Simulation summary

A sheet of cadmium fluoride was studied in HSE06 hybrid DFT, where its calculated minimum direct band gap equals 5.992 eV. LiBiHf$_{2}$O$_{6}$ [C2/m] (-0.8% (001) biaxial strain) was studied in DFT (PBE), where its calculated band gap equals 3.20 eV. LiBe$_{2}$SiGe [P4/nmm] (-1% (001) biaxial strain) was studied in DFT (PBEsol) (remark: doubtful), where its electronic DOS in a window of about ±0.2 eV centered on the Fermi energy equals 0.200 states/eV per atom. PbGe$_{5}$C$_{2}$ [P3m1] was studied in rev-vdW-DF2, where its ΔH$_{f}$ equals 0.60 eV per atom. double perovskite Ba$_{2}$ZnMoO$_{6}$ (4 GPa) was studied in DFT (PBE), where its cell volume per atom equals 13.4 Å^3/atom. Within revPBE, 3C-SiC [F-43m] is found to have a calculated minimum direct band gap of 4.558 eV. Experimentally, it has a smallest direct gap of 6.0 eV (3C, 298 K). YScBN$_{3}$ [Pm] was studied in MACE-MPA-0 (machine-learned potential) (remark: doubtful: it relaxed to a cell whose proportions differ from the given one's by over 8%), where its ΔH$_{f}$ equals -1.07 eV per atom. Within MACE-MPA-0 (machine-learned potential), PbCuH$_{4}$ [P4/mmm] (remark: doubtful: it relaxed to a cell whose proportions differ from the given one's by over 8%; without LO-TO splitting) is found to have a maximum zone-center phonon frequency (no LO-TO splitting) of 1948 1/cm. Within DFT (PBEsol), Ga$_{2}$BAs$_{3}$ [P3m1] (remark: doubtful: so small a gap may close between the k-points) is found to have a calculated band gap of 0.08 eV. Within HSE06@PBE, ordered Ge$_{0.5}$Si$_{0.5}$O$_{2}$ [Cmmm] (-1.2% strain applied along the [001] axis) is found to have a calculated band gap of 5.18 eV. Within TPSS, Hf$_{3}$Si$_{3}$N$_{8}$ [Imm2] is found to have a calculated minimum direct band gap of 2.172 eV. ordered Ba$_{0.5}$Sr$_{0.5}$CuO$_{2}$ [Amm2] (uniaxial [100] strain of +1.6%, laterally clamped) was studied in DFT (PBE), where its average distance from each atom to its closest neighbor equals 2.079 Å, its shortest Cu nearest-neighbour distance equals 1.879 Å and its longest Cu–X distance (X = first-shell neighbor) equals 2.067 Å. Within DFT (PBE), TiIrAl [P3m1] is found to have a cell volume per atom of 15.4 Å^3/atom. cinnabar-type mercury selenide (+2.25% (0001) biaxial strain) was studied in DFT-LDA, where its strain-induced change in total energy equals 4.089 meV per atom and its average in-plane stress (σ$_{xx}$ + σ$_{yy}$)/2 (tensile > 0) equals 1.154 GPa. hexagonal Ni2In [P63/mmc] (at 4 GPa) was studied in DFT (PBE), where its unit cell dimension a equals 4.274 Å, its unit cell dimension c equals 5.196 Å, its mass density equals 9.383 g/cm3, its average distance from each atom to its closest neighbor equals 2.511 Å, its shortest In nearest-neighbour distance equals 2.467 Å and its longest In–X distance (X = first-shell neighbor) equals 2.788 Å. In the lab, Ni2In (NiAs type, P63/mmc) at ambient pressure shows a = 4.18, c = 5.15 Å (composition may deviate from nominal). Within r2SCAN meta-GGA, rutile vanadium dioxide is found to have a net magnetization of 0.33 Bohr magnetons per atom. GdCuPb [P63/mmc] was studied in DFT (PBE), where its ΔH$_{f}$ equals -0.36 eV per atom. CoAl$_{3}$ [R-3m] was studied in DFT (PBE) (remark: without LO-TO splitting), where its maximum zone-center phonon frequency (no LO-TO splitting) equals 366 1/cm. Within PET-OMat-S (machine-learned potential), PtCu$_{2}$ [Immm] is found to have a cell volume per atom of 13.2 Å^3/atom. D022 titanium trialuminide (-2.4% strain applied along the [110] axis) was studied in PET-OMat-S (machine-learned potential), where its cell volume per atom equals 15.5 Å^3/atom. CaF2-type nickel disilicide (3 GPa) was studied in DFT (PBEsol), where its cell volume per atom equals 12.9 Å^3/atom. Measurements on NiSi2 (Fm-3m) at ambient pressure find a volume of 13.17 Å³/atom (diffraction). B1 zinc oxide (-1% (110) biaxial strain) was studied in r2SCAN meta-GGA, where its calculated band gap equals 1.37 eV. Experimentally, unstrained ZnO (hexagonal) has a band gap of 3.2 eV (300 K, direct). SnHfSi$_{2}$Se$_{8}$ [Pmmm] was studied in HSE06 hybrid DFT, where its calculated band gap equals 0.00 eV. In$_{5}$Sn$_{7}$ [I4mm] was studied in DFT (PBE), where its electronic DOS in a window of about ±0.4 eV centered on the Fermi energy equals 0.524 states/eV per atom.